| Formula | Space group | Case | Method | Remark | Result | experiment |
|---|---|---|---|---|---|---|
| Cu2ZnPbS4 | I-42m | - | DFT (LDA) | - | DOS within ~0.2 eV of EF 0.278 states/eV per atom | - |
| Ir2NiSi6 | P-3m1 | - | rSCAN | - | DOS within ~0.2 eV of EF 0.223 states/eV per atom | - |
| La6Al2O | Fm-3m | -0.75% uniaxial strain along [110] | DFT-HSE06 | - | DOS within ~0.2 eV of EF 0.710 states/eV per atom; strain energy 0.355 meV atom⁻¹; applied uniaxial stress (σ > 0 for tension) -0.525 GPa | - |
| NbRu2Al | Fm-3m | (001) in-plane biaxial strain of +0.5% | DFT-PBEsol | - | DOS within ~0.2 eV of EF 0.081 states/eV per atom; strain energy 1.033 meV atom⁻¹; mean in-plane stress σ∥ (positive = tensile) 2.312 GPa | - |
| WAg2Cu | I4/mmm | with the lattice vectors of WRh2Cu | DFT-r2SCAN | - | DOS within ~0.2 eV of EF 0.654 states/eV per atom; average electron speed at the Fermi level 3.209 10⁵ m/s; orientationally averaged unscreened plasma frequency 3.981 eV; intraband plasma frequency ωp (E ∥ ab) 4.259 eV; intraband plasma frequency ωp (E ∥ c) 3.356 eV; ⟨ρλ⟩ (orientational average) 12.41 10⁻¹⁶ Ω m² | - |
| Sn3Si4C3 | R3m | - | DFT-PBEsol | - | DOS within ~0.2 eV of EF 0.207 states/eV per atom; polycrystalline shear modulus in the Voigt-Reuss-Hill approximation 22.07 GPa; E_VRH 61.21 GPa; elastic stiffness c11 131.1 GPa; elastic stiffness c12 44.00 GPa; elastic stiffness c13 72.18 GPa | - |
| AgLaCoAl2 | P4/mmm | - | DFT-HSE06 | - | DOS within ~0.2 eV of EF 0.477 states/eV per atom | - |
| WTiC2 | R-3m | - | DFT-r2SCAN | - | DOS within ~0.2 eV of EF 0.295 states/eV per atom; average electron speed at the Fermi level 6.242 10⁵ m/s; orientationally averaged unscreened plasma frequency 5.652 eV; intraband plasma frequency ωp (E ∥ ab) 6.006 eV; intraband plasma frequency ωp (E ∥ c) 4.870 eV; ⟨ρλ⟩ (orientational average) 10.26 10⁻¹⁶ Ω m² | - |
| IrRhAl2 | Fm-3m | - | PBEsol+SOC | - | DOS within ~0.2 eV of EF 0.338 states/eV per atom | - |
| Zr2As | P-62m | with the lattice vectors of Ti2As | LAK | doubtful: the average over energy may be far from the value at the Fermi level itself, and can even change the other way | DOS within ~0.2 eV of EF 0.551 states/eV per atom | - |
| cubic perovskite CaFeO3 | Pm-3m | - | DFT-PBEsol | - | DOS within ~0.2 eV of EF 0.223 states/eV per atom; spin polarisation near the Fermi level -34.35 %; maximum site-projected spin moment 2.615 Bohr magnetons | CaFeO3 (Pnma): ordered moment = 3.5 μB (for Fe, the larger of two Fe moments, in a spiral model, at 15 K, by neutron diffraction, on a powder) |
| Mg6AgSn | P4/mmm | - | DFT (LDA) | doubtful | DOS within ~0.2 eV of EF 0.324 states/eV per atom | - |
| Au2ZnGe | Fm-3m | - | DFT-HSE06 | - | DOS within ~0.2 eV of EF 0.394 states/eV per atom; average electron speed at the Fermi level 9.888 10⁵ m/s | - |
| HfPtNiZn | F-43m | (111) in-plane biaxial strain of -1% | HSE12+SOC | - | DOS within ~0.2 eV of EF 0.411 states/eV per atom; average electron speed at the Fermi level 6.605 10⁵ m/s; strain energy 2.613 meV atom⁻¹; mean in-plane stress σ∥ (positive = tensile) -2.630 GPa | - |
| Ca2RuN2 | I4/mmm | - | DFT-r2SCAN | - | DOS within ~0.2 eV of EF 0.438 states/eV per atom; orientationally averaged unscreened plasma frequency 2.743 eV; intraband plasma frequency ωp (E ∥ ab) 2.807 eV; intraband plasma frequency ωp (E ∥ c) 2.609 eV; ⟨ρλ⟩ (orientational average) 22.41 10⁻¹⁶ Ω m²; resistivity–mean free path product in the basal plane 22.16 10⁻¹⁶ Ω m² | - |
| CaZn2Al2 | P4/nmm | - | DFT-PBEsol | doubtful | DOS within ~0.2 eV of EF 0.333 states/eV per atom | - |
| MgIr2In | Fm-3m | - | DFT (LDA) | - | DOS within ~0.2 eV of EF 0.293 states/eV per atom; average electron speed at the Fermi level 8.785 10⁵ m/s; polycrystalline shear modulus in the Voigt-Reuss-Hill approximation 91.75 GPa; E_VRH 238.6 GPa; elastic stiffness c11 279.9 GPa; elastic stiffness c12 158.3 GPa | - |
| YNiHgSi2 | I-4m2 | - | DFT-r2SCAN | - | DOS within ~0.2 eV of EF 0.234 states/eV per atom | - |
| RbLiZnF6 | P312 | - | r²SCAN+SOC | doubtful: a missing or small moment may come from starting with too little spin, or none | DOS within ~0.2 eV of EF 1.140 states/eV per atom | - |
| ScCo3B2 | P6/mmm | uniaxially strained by +3% along [11-20], zero transverse strain | DFT-PBEsol | - | DOS within ~0.2 eV of EF 0.529 states/eV per atom; strain energy 11.25 meV atom⁻¹; applied uniaxial stress (σ > 0 for tension) 11.48 GPa | - |
| LaTaAs | P4/nmm | with the lattice vectors of LaZrAs | DFT-PBEsol | - | DOS within ~0.2 eV of EF 1.062 states/eV per atom; orientationally averaged unscreened plasma frequency 3.490 eV; intraband plasma frequency ωp (E ∥ ab) 3.800 eV; intraband plasma frequency ωp (E ∥ c) 2.767 eV; ⟨ρλ⟩ (orientational average) 13.31 10⁻¹⁶ Ω m²; resistivity–mean free path product in the basal plane 11.16 10⁻¹⁶ Ω m² | - |
| Hf2ZnGa | P4/mmm | - | DFT-HSE06 | - | DOS within ~0.2 eV of EF 0.659 states/eV per atom; average electron speed at the Fermi level 3.724 10⁵ m/s | - |
| ZnNiSb2 | P-3m1 | with the lattice vectors of AuNiSb2 | HISS | - | DOS within ~0.2 eV of EF 0.310 states/eV per atom; average electron speed at the Fermi level 7.773 10⁵ m/s | - |
| MgLi2SbS4 | I-42m | - | DFT-PBEsol | - | DOS within ~0.2 eV of EF 0.415 states/eV per atom; elastic stiffness c11 49.18 GPa; elastic stiffness c12 37.73 GPa; elastic stiffness c13 30.94 GPa; elastic stiffness c33 43.16 GPa; elastic stiffness c44 12.34 GPa | - |
| LuTi2Ga4 | I4/mmm | uniaxial strain ε = +3.6% along [001] | DFT-r2SCAN | - | DOS within ~0.2 eV of EF 0.764 states/eV per atom; strain energy 9.680 meV atom⁻¹; applied uniaxial stress (σ > 0 for tension) 4.883 GPa | - |
| La2CP3 | Imm2 | with the lattice vectors of La2B3C | DFT-r2SCAN | - | DOS within ~0.2 eV of EF 0.382 states/eV per atom | - |
| CuAl2-type Fe2B | - | - | r²SCAN+SOC | - | DOS within ~0.2 eV of EF 0.469 states/eV per atom; maximum site-projected spin moment 2.441 Bohr magnetons; highest atom-resolved orbital moment mL in absolute value 0.057 Bohr magnetons | ordered moment = 1.9 μB (tetragonal CuAl2-type, for Fe) |
| Ba2IrZnN | P4/mmm | uniaxial strain ε = -1% along [110] | DFT-r2SCAN | - | DOS within ~0.2 eV of EF 0.435 states/eV per atom; strain energy 0.279 meV atom⁻¹; applied uniaxial stress (σ > 0 for tension) -0.358 GPa | - |
| Sr2CoAuC | P4/mmm | - | DFT-PBEsol | - | DOS within ~0.2 eV of EF 0.446 states/eV per atom; polycrystalline shear modulus in the Voigt-Reuss-Hill approximation 34.99 GPa; E_VRH 89.90 GPa; elastic stiffness c11 126.3 GPa; elastic stiffness c12 27.11 GPa; elastic stiffness c13 19.11 GPa | - |
| Zr2Cd | P63/mmc | with the lattice vectors of Zr2In | DFT-PBEsol | - | DOS within ~0.2 eV of EF 1.502 states/eV per atom; orientationally averaged unscreened plasma frequency 3.338 eV; intraband plasma frequency ωp (E ∥ ab) 2.951 eV; intraband plasma frequency ωp (E ∥ c) 4.000 eV; ⟨ρλ⟩ (orientational average) 12.57 10⁻¹⁶ Ω m²; resistivity–mean free path product in the basal plane 15.51 10⁻¹⁶ Ω m² | - |
| Y2RhAuAl4 | Amm2 | - | DFT-HSE06 | - | DOS within ~0.2 eV of EF 0.328 states/eV per atom | - |
| Y2C | P-3m1 | - | HSE03+SOC | - | DOS within ~0.2 eV of EF 0.736 states/eV per atom; average electron speed at the Fermi level 2.432 10⁵ m/s | - |